Simulation summary

Task: estimate the r2SCAN+rVV10 result for Er₉Zr₂Co₂Ni₆Bi₁₁ (space group C2).
Answer: average volume per atom 22.9 A^3/atom

Q: What does r2SCAN meta-GGA give for half-Heusler ScPdSb?
A: The average volume per atom is 21.3 A^3/atom.

Task: estimate the r2SCAN meta-GGA result for ZrRhGe₂ (space group Pbam).
Answer: average volume per atom 16.5 A^3/atom
In the lab, it shows a volume of 16.56 Å³/atom (diffraction).

Task: estimate the r2SCAN meta-GGA result for TeSe₂ (space group C2).
Answer: average volume per atom 31.1 A^3/atom